First-principles data

When beta-C2S is calculated with AMSET (on r2SCAN's bands), the electron drift mobility in the photodiode is 35.2 cm²/Vs and the mobility μ_p of holes in the photodiode material is 0.6 cm²/Vs.

When Ga2TiO5 (space group Cmcm) is calculated with r2SCAN+rVV10, the bulk modulus B_0 is 195 GPa.

When barium metaantimonate(0001) (space group P-31m) is calculated with r2SCAN+rVV10 (remark: may be polar), the surface energy is 2.22 J/m2.

We ran r2SCAN+DMFT at 600 K with a fixed double counting on Ni2In-type dicobalt germanide (double counting: fixed, bands: r2scan, kelvin: 600) and found that its resistivity change with the assumed scattering rate scaled by 0.1 is 66 %.

We ran r2SCAN's bands fitted to HSE06's (with spin-orbit coupling) on CuCd2GaTe4 (space group I-42m) and found that its energy gap E_g of the band structure used, at the HSE06+SOC level is 1.05 eV.

When Mg2Mo3O8 (space group P6_3mc) is calculated with r2SCAN+U, the lattice thermal conductivity along the a axis at 300 K from the Boltzmann transport equation with r2SCAN+U is 22.81 W/m-K, the b-axis κ_L at 300 K from the phonon BTE with r2SCAN+U is 22.81 W/m-K, the lattice thermal conductivity along the c axis at 300 K (BTE, r2SCAN+U) is 12.02 W/m-K, the phonon thermal conductivity κ_ph in the direction where it is highest, from the Boltzmann equation with r2SCAN+U at 300 K is 22.81 W/m-K, the phonon mean free path at 50% cumulative lattice thermal conductivity at 300 K (BTE, r2SCAN+U) is 77.7 nm and the average lattice thermal conductivity of the isotopically pure crystal at 300 K (BTE, r2SCAN+U) is 20.28 W/m-K.

We ran r2SCANh on Mg4TiN4 (space group P-1) and found that its ε(0) is 11.9.

When HfV2O6 (space group P4_2/mnm) is calculated with hybrid DFT (HSE06), the theoretical bandgap energy is 2.30 eV.

We ran DFT (r2SCAN) on ZnGaSnSb3 (space group Imm2) and found that its heat of formation is -0.12 eV/atom.

We ran r2SCAN's bands fitted to HSE06's (with spin-orbit coupling) on CaSnCl4 (space group C2/m) and found that its energy gap E_g of the band structure used, at the HSE06+SOC level is 3.84 eV.

As measured, Ba2ZnN2 (I4/mmm) has a volume of 22.51 Å³/atom (diffraction). When Ba2ZnN2 (space group I4/mmm) is calculated with DFT (r2SCAN), the volume is 22.5 A^3/atom.

We ran r2SCAN's bands fitted to HSE06's (with spin-orbit coupling) on TlBr2 (space group Pnna) and found that its energy gap E_g of the band structure used, at the HSE06+SOC level is 2.78 eV.

When LaMg2P2(10-13) (space group P-3m1) is calculated with DFT (r2SCAN), the work function φ is 3.07 eV.

Experimentally, ZrO2 (phase not stated) has a band gap of 5.8 eV (indirect). When orthorhombic-I zirconium oxide is calculated with HSE06+D3, the theoretical bandgap energy is 5.50 eV.

We ran DFT (r2SCAN) on D022 niobium trialuminide and found that its volume is 15.8 A^3/atom.

We ran DFT (r2SCAN) on ScHf5N5(201) (space group C2/m) and found that its surface energy is 2.11 J/m2.

We ran r2SCAN+rVV10 on Hf2NbIn(001) (space group P4/mmm) and found that its surface energy is 1.76 J/m2.

We ran HSE06+D3 on bromine(V) fluoride (space group Cmc2_1) and found that its theoretical bandgap energy is 5.80 eV.

We ran DFT (r2SCAN) on CdZn2Te3 (space group Cc) and found that its total magnetic moment per atom is 0.00 μ_B/atom.

In the lab, ZnGa2O4 (Fd-3m) shows a thermal conductivity of 22.1 W/(m K) (single crystal, 295 K, laser flash diffusivity) and a thermal conductivity of 22.13 W/(m K) (spinel, single crystal, 298 K). We ran Boltzmann equation in PET-MAD, on a structure that the potential relaxed and DFT didn't on ZnGa2O4 (space group Fd-3m) (temperature: 300) and found that its ratio of coherences' conductivity κ_C to total lattice thermal conductivity at 300 K (Boltzmann equation, machine-learned force field) is 4.00 %, its proportion of heat-carrying phonon scattering due to 4-phonon interactions at 300 K (Peierls-Boltzmann equation, machine-learning force field) is 3.0 %, its Λ at κ_cum/κ_L = 0.5 (MLP-based phonon BTE, 300 K) is 117.7 nm, its κ_ph(300 K) along a from Boltzmann transport with a machine-learned force field is 21.06 W/m-K, its BTE-calculated LTC along the b axis at 300 K using a machine-learning force field (MLFF) is 21.06 W/m-K and its c-axis κ_lat at 300 K from Boltzmann transport with a machine-learned force field is 21.06 W/m-K.

When chalcopyrite zinc silicon diarsenide (space group I-42d) is calculated with hybrid DFT (HSE06), the total magnetic moment per atom is 0.00 μ_B/atom.

We ran r2SCAN+rVV10 on InAlSe3(10-11) (space group P6_1) and found that its surface energy is 0.51 J/m2.

We ran strained cells' stresses (r2SCAN) on wurtzite-derived Zn3MoN4 and found that its longitudinal elastic constant supplied to AMSET is 246 GPa.

When Fe2Rh5Ge (space group Pbam) is calculated with Meep, on r2SCAN, the wire-grid polarizer extinction ratio at 365 nm is 32.6 dB and the pass-axis transmittance of the wire grid at 365 nm is 69 %.